## rhombohedral GaInPSb (space group R3m, rhombohedral), (0001) in-plane biaxial strain of -0.5%
PET-OMAD-S (machine-learned potential) results
cell volume per atom: 26.7 Å^3/atom

## NiAs-type chromium antimonide, starting from the P63/mmc structure
MACE-MPA-0 (machine-learned potential) results
cell volume per atom: 21.2 Å^3/atom
observed: volume 19.88 Å³/atom (diffraction)

## cobalt chromite spinel
GGA-PBEsol results
cell volume per atom: 10.0 Å^3/atom
observed: volume 10.34 Å³/atom (diffraction)

## trigonal Ge2PbSi (space group P3m1, trigonal), (0001) in-plane biaxial strain of -1.6%
GGA-PBEsol results
cell volume per atom: 25.8 Å^3/atom

## trigonal AsMnSbV (space group P3m1, trigonal), at 2 GPa
GGA-PBEsol results
cell volume per atom: 16.7 Å^3/atom

## trigonal MoNbS2Se2 (space group P3m1, trigonal)
GFN1-xTB (tight binding) results
cell volume per atom: 17.6 Å^3/atom

## rock-salt lead selenide
vdW-DF-cx results
cell volume per atom: 29.4 Å^3/atom
observed: volume 28.67 Å³/atom (298 K, diffraction)

## monoclinic GeSnTe2 (space group Pm, monoclinic)
PET-OMat-S (machine-learned potential) results
cell volume per atom: 31.3 Å^3/atom

## trigonal O4SnZn3 (space group P3m1, trigonal)
GGA-PBEsol results
cell volume per atom: 13.2 Å^3/atom

## rhombohedral As2In4NP (space group R3m, rhombohedral)
GGA-PBEsol results
cell volume per atom: 24.1 Å^3/atom

## tetragonal AgGaO6V2 (space group P4/mmm, tetragonal)
GGA-PBEsol results
cell volume per atom: 10.5 Å^3/atom

## TaMo2 (space group I4/mmm)
PET-OMAD-S (machine-learned potential) results
cell volume per atom: 16.0 Å^3/atom

## monoclinic niobium tetrachloride (space group C2/m, monoclinic)
optB88-vdW results
cell volume per atom: 24.6 Å^3/atom
observed: volume 24.57 Å³/atom (diffraction)

## monoclinic Al2BN4Sc (space group Cm, monoclinic), at 6 GPa
PET-MAD-S 1.6+D3(BJ) (machine-learned potential) results
cell volume per atom: 8.8 Å^3/atom

## hexagonal MoN2O2Y2 (space group P-6m2, hexagonal), at 2.5 GPa
r²SCAN results
cell volume per atom: 13.5 Å^3/atom

## FeCoNi2 (space group F-43m), at 6 GPa
GGA-PBE results
cell volume per atom: 10.9 Å^3/atom

## RhSb3 (space group Im-3)
GGA-PBEsol results
cell volume per atom: 24.7 Å^3/atom
observed: volume 24.59 Å³/atom (diffraction)

## tetragonal AsMg2RbSe (space group I-4m2, tetragonal), (001) in-plane biaxial strain of -0.5%
PET-OMAD-S+D3(BJ) (machine-learned potential) results
cell volume per atom: 30.4 Å^3/atom

## TiSnSe (space group P3m1)
GGA-PBEsol results
cell volume per atom: 20.3 Å^3/atom

## hexagonal Ir6ReV (space group P-6m2, hexagonal), (10-10) in-plane biaxial strain of +1.5%
GGA-PBE results
cell volume per atom: 14.6 Å^3/atom

## RuCo2Si6 (space group Immm)
GGA-PBE results
cell volume per atom: 13.6 Å^3/atom

## BaSe2 (space group I4/mmm)
PET-MAD-S 1.6 (machine-learned potential) results
cell volume per atom: 33.2 Å^3/atom
observed: BaSe2 (C2/c): volume 33.10 Å³/atom (diffraction)

## monoclinic C6Ta5W (space group C2/m, monoclinic)
optB88-vdW results
cell volume per atom: 11.1 Å^3/atom

## Ge7Si5 (space group P3m1), -3% biaxial strain in the (10-10) plane
r²SCAN results
cell volume per atom: 20.6 Å^3/atom